compound; symmetry; system; method; remark; result; measured
Mg3HgSe2Te2; R3m, rhombohedral; -; PET-OMat-S+D3(BJ) (machine-learned potential); -; bulk modulus 42 GPa; -
CsRbPb2I6; Pmn21, orthorhombic; -; DFT-PBEsol; -; "volumetric mass density 5.408 g/cm3; mean nearest-neighbour distance 3.285 Å; a-axis length 4.744 Å; b 10.34 Å; lattice parameter c 17.45 Å; mean first-shell distance at the I site 3.219 Å"; -
Pd8Au2AlIn; P-1, triclinic; -; SG4; -; calculated energy gap 0.00 eV; -
CsK2Br3; P-3m1, trigonal; -; N12; -; conduction-band effective mass 0.39 m_e; -
Rb2TiF6 (rubidium hexafluorotitanate); Fm-3m, cubic; at the lattice parameters of Cs2TiF6; DFT-PBEsol; -; "strong-absorption onset (α = 10 μm⁻¹) 5.363 eV; reflectance at 589 nm 4.650 %; RI at 589 nm 1.550; extinction coefficient at 589 nm 0.000; RI at 193 nm 1.599; extinction coefficient at 193 nm 0.446"; -
GaSc2AlN4; Cm, monoclinic; -; DFT-PBEsol; -; "polycrystalline longitudinal sound velocity 8.963 km/s; transverse sound velocity vt of the polycrystalline aggregate 5.271 km/s; elastic Debye temperature θD 804.9 K"; -
Cd2SnSiAs4; I-42m, tetragonal; -; DFT-PBEsol; -; volume 25.7 Å³/atom; -
TaNbPt2Au8; C2/m, monoclinic; -; PET-OMat-S (machine-learned potential); -; volume 17.4 Å³/atom; -
AgCuHgGeSe4; I-4, tetragonal; -; DFT-r2SCAN; -; volume 24.8 Å³/atom; -
Cs3RbS2; P-4m2, tetragonal; under 0.5 GPa pressure; MACE-MPA-0 (machine-learned potential); -; volume 43.6 Å³/atom; -
CaAuRuSi2; I-4m2, tetragonal; -; DFT-PBEsol; -; bulk modulus 130 GPa; -
beta-Ga2O3; C2/m; +1.2% biaxial strain in the (100) plane; PET-OMat-S (machine-learned potential); -; "E_strain 2.185 meV per atom; mean in-plane stress σ∥ (positive = tensile) 2.574 GPa"; -
LuRuSn; P4/nmm, tetragonal; -; BEEF-vdW; -; calculated energy gap 0.00 eV; -
ZnAu2Al; P63/mmc, hexagonal; -; SOGGA; -; average DOS within approximately ±0.2 eV of the Fermi level 0.207 states/eV per atom; -
Cd2Al2Se3Te2; P-3m1; on the lattice of Mg2Al2Se3Te2; HSE06+D3; without LO-TO splitting; top zone-centre optical mode 478 cm⁻¹; -
AgPSnS4; Imma, orthorhombic; -; PET-OMAD-S (machine-learned potential); -; volume 20.5 Å³/atom; -
TiVGeSi3; C2, monoclinic; -; DFT-r2SCAN; -; resistivity ρ at 300 K 15.4 micro-ohm cm; -
Ti2WAl; P4/mmm, tetragonal; -; DFT-PBEsol; -; "average DOS within approximately ±0.2 eV of the Fermi level 0.600 states/eV per atom; ⟨vF⟩ 3.904 10⁵ m/s; polycrystalline shear modulus in the Voigt-Reuss-Hill approximation 79.46 GPa; polycrystalline Young's modulus (Hill) 203.5 GPa; elastic stiffness constant C11 254.8 GPa; elastic stiffness constant C12 117.2 GPa"; -
fcc aluminum; -; -; WC; -; volume 16.2 Å³/atom; volume = 16.60 Å³/atom (diffraction)
MoZrCrRu; P4mm, tetragonal; -; DFT-PBEsol; -; ΔEf -0.06 eV per atom; -
ScTaAg8; P4/m, tetragonal; -; OFR2; -; average DOS within approximately ±0.2 eV of the Fermi level 0.330 states/eV per atom; -
InBiSb2O6; Pc; -; SevenNet-l3i5 (machine-learned potential); -; volume 19.2 Å³/atom; -
CdHfSb; P4/nmm, tetragonal; -; DFT-r2SCAN; -; "volumetric mass density 9.740 g/cm3; mean nearest-neighbour distance 2.930 Å; a-axis length 4.448 Å; lattice parameter c 7.113 Å; mean Cd-site bond distance (CN = 9) 3.107 Å"; -
CdMgZnSSe2; Cc, monoclinic; -; DD-r2SCANH; -; calculated minimum direct band gap 3.291 eV; -